| compound | symmetry | case | measured | method | remark | result |
|---|---|---|---|---|---|---|
| Li2BiNbS6 | R-3 | - | - | PET-OMat-S (machine-learned potential) | - | volume 21.5 Å³ per atom |
| cesium zinc bromide (Cs3ZnBr5) | I4/mcm | under biaxial strain of -4.5% in the (001) plane, other dimensions fixed | - | DFT-r2SCAN | doubtful | hole mass (harmonic mean over directions) 1.786 m_e |
| barium indium vanadium oxide (Ba2InVO6) | P-3m1 | - | - | PBE+U | - | lattice constant a 5.860 Å; lattice constant c 14.48 Å |
| PtPdCo2Si4 | Pm | -1% uniaxial strain along [010] | - | DFT-PBE | - | volume 13.4 Å³ per atom |
| Hf3SiNb2N6 | P-3m1 | - | - | MACE-MPA-0 (machine-learned potential) | without LO-TO splitting | highest zone-center phonon frequency 510 cm⁻¹ |
| WSSe | R3m | - | - | PET-MAD-S 1.6 (machine-learned potential) | doubtful: it includes the strain energy of another functional's geometry | formation energy -0.76 eV per atom |
| aluminum indium arsenide (Al5InAs6) | Cm | - | - | WC | - | calculated band gap 1.42 eV |
| W2Se3Te | P3m1 | P3m1 configuration, 6% heteroatomic pairs | - | HSE06@PBE | - | calculated band gap 1.14 eV |
| GaPI | P-3m1 | - | - | PBE+D3(BJ) | - | volume 24.1 Å³ per atom |
| rubidium cadmium bromide (RbCdBr3) | Pm-3m | - | - | DFT-r2SCAN | - | Poisson's ratio (Hill average) 0.304; longitudinal speed of sound in a polycrystal 3.289 km/s; transverse speed of sound in a polycrystal 1.746 km/s; elastic Debye temperature 180.2 K |
| ScSn2BiO6 | P4/mmm | on the lattice of ScPb2BiO6 | - | DFT-PBEsol | doubtful | calculated band gap 0.00 eV |
| pyrochlore In2Ge2O7 | - | - | In2Ge2O7 (C2/m): volume = 12.54 Å³/atom (diffraction) | MACE-MPA-0 (machine-learned potential) | - | volume 10.9 Å³ per atom |
| intermetallic MgY4ScOs2 | R-3m | pressurized to 3 GPa | - | DFT-PBE | - | volume 21.7 Å³ per atom |
| barium titanium tin oxide (Ba2TiSnO6) | P4/mmm | +1.2% axial strain in the [001] direction | - | PET-MAD-S 1.6 (machine-learned potential) | - | energy relative to the unstrained cell 1.443 meV/atom; uniaxial stress, positive in tension 2.812 GPa |
| Cd4Hg4S7Se | Pm | +1% (001) biaxial strain | - | DFT-PBEsol | - | lattice constant a 6.863 Å; lattice constant b 4.211 Å; lattice constant c 14.26 Å; density 6.265 g/cm³; mean distance to the nearest neighbour 2.547 Å; shortest distance from Hg to its first shell of neighbours 2.541 Å |
| scandium aluminum nitride (Sc2AlN3) | P-3m1 | +2% axial strain in the [11-20] direction | - | PET-MAD-S 1.6 (machine-learned potential) | - | energy relative to the unstrained cell 4.782 meV/atom; uniaxial stress, positive in tension 7.328 GPa |